DFT results

Compound; Space group; Case; Theory; Remark; Result; measured
Sc₅Ir₃; P-1; Hf_Sc (site 2 of 3), 1 out of 20; r2SCAN meta-GGA; -; "lattice parameter along the a axis 5.855 angstrom; lattice constant b 7.446 angstrom; unit cell dimension c 7.842 angstrom; average distance from the dopant site to its 5 nearest neighbors 2.753 angstrom; relative change in mean atomic volume 0.013 %"; -
TaIrO4; C2/m; (001) surface, 12.7 Å film; r²SCAN+D3(BJ)-ATM; -; ionization energy 4.35 eV; -
ThNI; P4/nmm; -; rVV10; -; volume 26.6 Å³/atom; -
Co₂PdAl₃; P4/mmm; (110) surface, 5.9 Å thick film; r²SCAN+rVV10; -; specific surface energy 2.22 J/m²; -
TiVO₄; Pnc2; Vac_O (q = 0) (next to 1 Ti and 2 V), 24-site supercell, all Δμ = 0 relative to the elemental phases; HSE06 hybrid DFT; doubtful: it includes the strain energy of another functional's geometry; E_form 3.42 eV; -
Pb₂Sn₂SeS₂Te; Amm2; -; DFT-LDA; doubtful: the gap is so narrow that the bands may be crossed or inverted; calculated bandgap 0.02 eV; -
HfS₃; P2₁/m; Te_S (site 3 of 3), 1 out of 24; r²SCAN+rVV10; -; "calculated largest spacing between adjacent energy levels near the Fermi level 1.167 eV; calculated E_LUMO − E_HOMO 1.167 eV"; undoped HfS3 (P21/m): band gap 1.95 eV
Mg₂Zn₃S₂Te₃; R3m; (11-20) surface, 4.2 Å thick film; SevenNet-l3i5 (machine-learned potential); -; specific surface energy 0.18 J/m²; -
Ti₄InSnC₂; P-6m2; (11-20) surface, 6.2 Å thick film; r²SCAN+SOC; -; density of states N(E) averaged over approximately E_F ± 0.2 eV 0.748 states/eV per atom; -
Fe₈Co₆MnNi; Fmmm; -; MACE-MPA-0 (machine-learned potential); -; volume 11.6 Å³/atom; -
Cd₅Hg₃S₄Se₄; R3m; As_Se (site 2 of 4), 1 out of 12; HSE06 hybrid DFT; -; energy of substitution 1.68 eV; -
Sr2ZnPAs; Cmc21; (100) surface, 6.3 Å film; optB88-vdW; -; electron affinity 3.59 eV; -
stannite Cu₂HgSnTe₄; -; Si_Cu, 1 out of 8; optPBE-vdW; -; calculated E_LUMO − E_HOMO 0.000 eV; -
Cu2HgGeS2Se2; Fmm2; -; r2SCAN meta-GGA; doubtful: the gap is so narrow that the bands may be inverted; harmonic average of the effective mass of holes over crystal directions 0.607 m_0; -
Ca₂Ga₂O₅; Ima2; Cu_Ga (6-fold site), 1 out of 8; TM; doubtful; calculated largest spacing between adjacent energy levels near the Fermi level 1.352 eV; -
In4AlP2Sb3; Cm; (010) surface, 8.7 Å film; SevenNet-l3i5 (machine-learned potential); -; specific surface energy 0.38 J/m²; -